revPBE run on Ni4PdCuSn2 (R-3m) finished: calculated band gap = 0.00 eV
r2SCAN run on C15 TiCo2 (Fd-3m) (remark: doubtful) finished: calculated band gap = 0.00 eV
HSE06@PBE run on Zn2SSe (P3m1), -3.6% (0001) biaxial strain finished: calculated band gap = 2.55 eV
PBEsol run on cubic CsPbF3 (Pm-3m) finished: calculated band gap = 2.60 eV
LDA run on body-centered tetragonal ZnO finished: calculated band gap = 0.73 eV; vs experiment: ZnO (phase not stated): band gap = 3.4 eV (intrinsic, undoped)
HSE03 run on B3NAsSb (P3m1) finished: calculated band gap = 0.00 eV
LDA run on YAlO3 (I4/mcm) finished: calculated band gap = 3.58 eV
r2SCAN run on LaTaO4 (P-4m2) finished: calculated band gap = 2.38 eV
GW (G0W0 from PBE) run on Ca2ZrTiO6 (I4/m) finished: calculated band gap = 4.50 eV
PBEsol run on Ta2O5 (Pmmn) finished: calculated band gap = 2.13 eV; vs experiment: Ta2O5 (Amm2): band gap = 4.0 eV (powder, diffuse reflectance)
r2SCAN run on Cd5ZnO6 (P-3m1), at 20 GPa finished: calculated band gap = 0.39 eV; vs experiment: Cd5ZnO6 (alloy, Fm-3m): optical gap = 2.88 eV (film, optical absorption)
r²SCAN+D3(BJ) run on LaB6 (Pm-3m) finished: calculated band gap = 0.00 eV